Simulation summary

Formula & Symmetry & Case & observed & Theory & Remark & Result \\
\hline
ScAgS₂O₈ & C2/m, No. 12 & - & - & TASK & doubtful & harmonic average of the effective mass of holes over crystal directions 3.522 m_0 \\
ZnSiO₃ & Pnma, No. 62 & in the unit cell of ZnGeO₃ & - & r2SCAN & - & harmonic average of the effective mass of holes over crystal directions 1.946 m_0; median photon energy of the optical transitions 11.13 eV \\
chalcopyrite BeGeN₂ & - & - & - & GLLB-SC & - & harmonic average of the effective mass of holes over crystal directions 0.573 m_0 \\
cooperite (PtS) & - & (001)-plane biaxial strain: +0.75% & - & rSCAN & doubtful & harmonic average of the effective mass of holes over crystal directions 0.462 m_0 \\
Na₂AgCoCl₆ & P3̄m1, No. 164 & - & - & WC & - & harmonic average of the effective mass of holes over crystal directions 2.486 m_0 \\
C₃H₆N₈O₆ & P1̄, No. 2 & - & - & HSE06+D3(BJ) & doubtful & harmonic average of the effective mass of holes over crystal directions 5.265 m_0 \\
MgGeN₂ & R3̄m, No. 166 & - & - & PBEsol & - & harmonic average of the effective mass of holes over crystal directions 0.694 m_0; G_VRH 152.8 GPa; aggregate Young's modulus Y (VRH) 364.5 GPa; c11 454.2 GPa; c12 113.6 GPa \\
SrTaNO₂ & Pmc2₁, No. 26 & under uniaxial strain of +1% in the [010] direction & - & WC & - & harmonic average of the effective mass of holes over crystal directions 0.704 m_0 \\
C₁₃H₁₀N₄O₅ & C2, No. 5 & at p = 0.5 GPa & - & HISS & doubtful & harmonic average of the effective mass of holes over crystal directions 3.042 m_0 \\
C₇H₃F₂P & P2₁/m, No. 11 & - & - & r2SCAN+D3(BJ) & doubtful & harmonic average of the effective mass of holes over crystal directions 4.674 m_0 \\
RbKSc₂S₄ & P6̄m2, No. 187 & - & - & TM & - & harmonic average of the effective mass of holes over crystal directions 0.599 m_0 \\
wurtzite MgO & P6₃mc, No. 186 & - & - & PBEsol & - & harmonic average of the effective mass of holes over crystal directions 0.987 m_0 \\
WSe2 & P-6m2 & - & WSe2 (1H monolayer, P63/mmc): hole mass 0.42 m_e (monolayer, doped, scanning SET compressibility) & MS-PBEl & - & harmonic average of the effective mass of holes over crystal directions 0.991 m_0 \\
C₆H₁₀ClNPbS₂ & P1̄, No. 2 & - & - & vdW-DF3-opt1 & doubtful & harmonic average of the effective mass of holes over crystal directions 2.846 m_0 \\
As2Se3S & Cm & - & - & r2SCAN+D3(BJ) & - & harmonic average of the effective mass of holes over crystal directions 0.283 m_0 \\
Ag2CaGeS2Se2 & Fmm2 & - & - & PBEsol & - & harmonic average of the effective mass of holes over crystal directions 0.593 m_0 \\
Mg₆Te₅Se & C2/m, No. 12 & +2.4% [001]/[010] shear strain & - & r2SCAN & - & harmonic average of the effective mass of holes over crystal directions 0.366 m_0; E_strain 1.615 meV per atom; shearing stress (τ) 0.851 GPa \\
BaCrO₄ & I4₁/a, No. 88 & at p = 10 GPa & - & PBEsol & - & harmonic average of the effective mass of holes over crystal directions 1.867 m_0 \\
H₄SnNCl₃ & R3, No. 146 & - & - & r2SCAN & - & harmonic average of the effective mass of holes over crystal directions 0.432 m_0 \\
CsBiTe₂ & R3m, No. 160 & - & - & r2SCAN & doubtful & harmonic average of the effective mass of holes over crystal directions 1.860 m_0 \\
MgSn2ZnTe4 & Pmm2 & - & - & SCAN & - & harmonic average of the effective mass of holes over crystal directions 0.412 m_0 \\
Ba₂SrTi₃O₉ & Pm, No. 6 & - & - & PBEsol & doubtful & harmonic average of the effective mass of holes over crystal directions 1.233 m_0 \\
C₁₄H₁₂O₈S₄ & P1̄, No. 2 & - & - & LDA & - & harmonic average of the effective mass of holes over crystal directions 2.154 m_0 \\
Rb₂ZnSnTe₄ & I4̄2m, No. 121 & - & - & PBEsol+U & - & harmonic average of the effective mass of holes over crystal directions 0.677 m_0 \\
Ga₂S₃ & I4₁md, No. 109 & under uniaxial strain of -1% in the [001] direction & - & r2SCAN & - & harmonic average of the effective mass of holes over crystal directions 0.680 m_0; E_strain 0.525 meV per atom; uniaxial stress (tension positive) -0.575 GPa \\
C3Se8 & P-1 & at 1 GPa & - & r2SCAN & - & harmonic average of the effective mass of holes over crystal directions 0.867 m_0 \\
SiC & P3m1, No. 156 & under uniaxial strain of +1% in the [11̄00] direction & unstrained SiC (phase not stated): hole mass 1 m_e (mean value) & EV93 & - & harmonic average of the effective mass of holes over crystal directions 0.679 m_0; median photon energy of the optical transitions 7.543 eV \\
SnSi5N8 & Pm & - & - & LAK & - & harmonic average of the effective mass of holes over crystal directions 1.229 m_0; median photon energy of the optical transitions 10.55 eV \\
La₃YAl₂O₉ & P3m1, No. 156 & - & - & r2SCAN & - & harmonic average of the effective mass of holes over crystal directions 4.214 m_0 \\
C4H8N10O8 & P-1 & at 1 GPa & - & r2SCAN+D3(BJ) & doubtful & harmonic average of the effective mass of holes over crystal directions 5.090 m_0 \\
GeI2 & P63mc & - & - & PBEsol & - & harmonic average of the effective mass of holes over crystal directions 1.357 m_0 \\
Zn₈S₆TeSe & Pm, No. 6 & - & - & PBEsol & - & harmonic average of the effective mass of holes over crystal directions 0.304 m_0 \\